## ordered SnS<sub>0.5</sub>Se<sub>0.5</sub> (#26)
rev-vdW-DF2 results
lattice parameter a: 4.104 Å
lattice parameter b: 4.427 Å
unit-cell parameter c: 11.50 Å
density: 5.537 g/cm³
mean nearest-neighbour (NN) spacing: 2.695 Å
mean interlayer spacing ⟨d⟩: 5.752 Å

## Sn<sub>2</sub>Ag (#139)
GGA-PBEsol results
lattice parameter a: 3.215 Å
unit-cell parameter c: 13.22 Å
density: 8.389 g/cm³
mean nearest-neighbour (NN) spacing: 3.011 Å
shortest interatomic distance: 3.011 Å

## ordered Ta<sub>0.5</sub>Nb<sub>0.5</sub>P (#44), Si<sub>P</sub> center (next to 4 Nb and 2 Ta), 1 in every 18 substituted
GGA-PBEsol results
lattice parameter a: 3.304 Å
lattice parameter b: 3.337 Å
unit-cell parameter c: 11.29 Å
doped-site bond distance d<sub>avg</sub>, averaged over the 6 nearest neighbours: 2.555 Å
volumetric strain based on volume per atom: 0.369 %

## ordered Hf<sub>0.5</sub>Zr<sub>0.5</sub>O<sub>2</sub> (#11)
GGA-PBE results
lattice parameter a: 5.262 Å
lattice parameter b: 3.606 Å
unit-cell parameter c: 7.208 Å
density: 8.104 g/cm³
mean nearest-neighbour (NN) spacing: 2.066 Å
conventional-cell β: 90.02 deg

## L12 Ni3Fe (Pm-3m)
LDA results
lattice parameter a: 3.447 Å
density: 9.402 g/cm³
mean nearest-neighbour (NN) spacing: 2.437 Å
shortest interatomic distance: 2.437 Å
lab value: a = 3.555 Å (L1_2)

## hexagonal LaCl3 (P63/m)
GGA-PBEsol results
lattice parameter a: 7.427 Å
unit-cell parameter c: 4.312 Å
density: 3.954 g/cm³
mean nearest-neighbour (NN) spacing: 2.916 Å
average bond length from La to its 9 closest atoms: 2.921 Å
lab value: a = 7.483, c = 4.375 Å, density 3.86 g/cm³ (single crystal)

## ordered Mg<sub>0.25</sub>Zn<sub>0.5</sub>Hg<sub>0.25</sub>Se (#25), S<sub>Se</sub> center (next to 2 Hg and 2 Zn), 1 in every 16 substituted
GGA-PBE results
lattice parameter a: 4.167 Å
lattice parameter b: 8.287 Å
unit-cell parameter c: 5.976 Å
doped-site bond distance d<sub>avg</sub>, averaged over the 4 nearest neighbours: 2.497 Å
volumetric strain based on volume per atom: -0.888 %

## Bi2Sb2Se3Te3 (Pm)
PBE+D3(BJ) results
lattice parameter a: 7.219 Å
lattice parameter b: 4.207 Å
unit-cell parameter c: 10.06 Å
density: 7.125 g/cm³
mean nearest-neighbour (NN) spacing: 2.914 Å
conventional-cell β: 102.3 deg

## ordered Mg<sub>0.5</sub>Hg<sub>0.5</sub>Se<sub>0.5</sub>Te<sub>0.5</sub> (#160)
r²SCAN results
lattice parameter a: 4.460 Å
unit-cell parameter c: 43.63 Å

## CdPt<sub>2</sub>Sr<sub>2</sub> (#71)
GGA-PBEsol results
lattice parameter a: 4.534 Å
lattice parameter b: 5.876 Å
unit-cell parameter c: 9.088 Å
density: 9.296 g/cm³
mean nearest-neighbour (NN) spacing: 2.892 Å
shortest interatomic distance: 2.689 Å
lab value: a = 4.56, b = 5.935, c = 9.187 Å (293 K, diffraction, on the paper's own axes)

## Zr<sub>2</sub>NC (#166)
GGA-PBEsol results
lattice parameter a: 3.264 Å
unit-cell parameter c: 16.00 Å
density: 7.036 g/cm³
mean nearest-neighbour (NN) spacing: 2.305 Å
shortest interatomic distance: 2.302 Å

## Ruddlesden-Popper ZrSr<sub>2</sub>O<sub>4</sub>
r²SCAN results
lattice parameter a: 4.123 Å
unit-cell parameter c: 12.78 Å
density: 5.051 g/cm³
mean nearest-neighbour (NN) spacing: 2.172 Å
mean nearest-neighbour distance of Sr: 2.401 Å

## TiSnS<sub>4</sub> (#164), vanadium at the Ti position, 1 in every 4 substituted
r2SCAN+D3(BJ) results
lattice parameter a: 3.534 Å
unit-cell parameter c: 11.61 Å
doped-site bond distance d<sub>avg</sub>, averaged over the 6 nearest neighbours: 2.419 Å
volumetric strain based on volume per atom: -0.836 %

## In<sub>4</sub>K (#139), Cs<sub>K</sub> center, 1 in every 5 substituted
GGA-PBE results
lattice parameter a: 4.984 Å
unit-cell parameter c: 12.96 Å
doped-site bond distance d<sub>avg</sub>, averaged over the 16 nearest neighbours: 3.967 Å
volumetric strain based on volume per atom: 1.548 %

## ordered Zr<sub>0.5</sub>Ti<sub>0.5</sub>Si<sub>2</sub> (#38)
GGA-PBEsol results
lattice parameter a: 3.605 Å
lattice parameter b: 3.592 Å
unit-cell parameter c: 14.02 Å

## ordered Ge<sub>0.5</sub>Si<sub>2.5</sub>N<sub>4</sub> (#82)
r²SCAN results
lattice parameter a: 6.489 Å
unit-cell parameter c: 6.532 Å

## Nb3V2N5 (Amm2)
GGA-PBEsol results
lattice parameter a: 2.771 Å
lattice parameter b: 14.27 Å
unit-cell parameter c: 4.939 Å
density: 7.665 g/cm³
mean nearest-neighbour (NN) spacing: 2.130 Å
shortest interatomic distance: 2.107 Å

## cubic Ag2O (Pn-3m)
r²SCAN results
lattice parameter a: 4.754 Å
density: 7.164 g/cm³
mean nearest-neighbour (NN) spacing: 2.058 Å
shortest interatomic distance: 2.058 Å
lab value: a = 4.72 Å (cubic, 298 K), density 7.143 g/cm³

## AgCl (R-3m), Cd substituting for Ag, under -3% of biaxial strain in the (111) plane, 1 in 16
GGA-PBE results
lattice parameter a: 3.845 Å
unit-cell parameter c: 10.33 Å
doped-site bond distance d<sub>avg</sub>, averaged over the 6 nearest neighbours: 2.701 Å
volumetric strain based on volume per atom: 1.867 %

## NbWSi<sub>4</sub> (#141)
GGA-PBEsol results
lattice parameter a: 4.568 Å
unit-cell parameter c: 15.96 Å
density: 7.759 g/cm³
mean nearest-neighbour (NN) spacing: 2.642 Å
shortest interatomic distance: 2.641 Å

## ReHfSi (#189)
r²SCAN results
lattice parameter a: 6.932 Å
unit-cell parameter c: 3.380 Å
lab value: a = 6.924, c = 3.389 Å (X-ray powder diffraction)

## BiLi<sub>6</sub>RbO<sub>6</sub> (#166)
GGA-PBE results
lattice parameter a: 8.565 Å
unit-cell parameter c: 7.421 Å

## Al2CS (R3m), under -2% of biaxial strain in the (0001) plane (on the ordered crystal's own axes)
GGA-PBE results
lattice parameter a: 3.386 Å
unit-cell parameter c: 18.39 Å

## InSn (#12)
GGA-PBEsol results
lattice parameter a: 5.834 Å
lattice parameter b: 3.379 Å
unit-cell parameter c: 5.631 Å
density: 7.429 g/cm³
mean nearest-neighbour (NN) spacing: 3.284 Å
conventional-cell β: 109.9 deg

## AgInOSe (I212121), Hg substituting for In, 12.5% Hg
GGA-PBE results
lattice parameter a: 5.319 Å
lattice parameter b: 6.072 Å
unit-cell parameter c: 10.74 Å
doped-site bond distance d<sub>avg</sub>, averaged over the 2 nearest neighbours: 2.346 Å
volumetric strain based on volume per atom: -0.198 %

## WNbS<sub>4</sub>, nanosheet
GGA-PBE results
lattice parameter a: 3.276 Å
lattice parameter b: 5.685 Å
mean nearest-neighbour (NN) spacing: 2.432 Å
thickness excluding van der Waals radii: 3.143 Å
average bond length from Nb to its 6 closest atoms: 2.469 Å

## β-Pd<sub>3</sub>Mg, Ce<sub>Mg</sub> center, x_Ce = 11.1%
r²SCAN results
lattice parameter a: 3.955 Å
doped-site bond distance d<sub>avg</sub>, averaged over the 12 nearest neighbours: 2.844 Å
volumetric strain based on volume per atom: 1.795 %

## Cr<sub>2</sub>MgO<sub>4</sub> (#141), Ag<sub>Mg</sub> center, 1 in every 4 substituted
GGA-PBEsol results
lattice parameter a: 5.935 Å
unit-cell parameter c: 8.270 Å
doped-site bond distance d<sub>avg</sub>, averaged over the 4 nearest neighbours: 2.133 Å
volumetric strain based on volume per atom: 2.256 %

## CaF2-type Al<sub>2</sub>Pt, Sn<sub>Al</sub> center, 1 in every 16 substituted
GGA-PBEsol results
lattice parameter a: 5.930 Å
doped-site bond distance d<sub>avg</sub>, averaged over the 4 nearest neighbours: 2.632 Å
volumetric strain based on volume per atom: 1.772 %

## RuY<sub>3</sub> (#62)
GGA-PBEsol results
lattice parameter a: 7.229 Å
lattice parameter b: 9.070 Å
unit-cell parameter c: 6.253 Å
density: 5.959 g/cm³
mean nearest-neighbour (NN) spacing: 2.756 Å
shortest interatomic distance: 2.695 Å
lab value: a = 7.325, b = 9.256, c = 6.337 Å (single crystal, single-crystal X-ray diffraction, on the paper's own axes)

## HfTiSe4 (P-3m1), Cl substituting for Se (next to 3 Hf), 25% Cl
r2SCAN+D3(BJ) results
lattice parameter a: 3.563 Å
unit-cell parameter c: 12.24 Å
doped-site bond distance d<sub>avg</sub>, averaged over the 3 nearest neighbours: 2.614 Å
volumetric strain based on volume per atom: -4.572 %

## AlSc<sub>2</sub>Y<sub>2</sub>N<sub>5</sub> (#8), Pb<sub>Sc</sub> center (site 1 of 2), x_Pb = 10%
GGA-PBE results
lattice parameter a: 10.83 Å
lattice parameter b: 3.271 Å
unit-cell parameter c: 8.083 Å
doped-site bond distance d<sub>avg</sub>, averaged over the 6 nearest neighbours: 2.488 Å
volumetric strain based on volume per atom: 1.432 %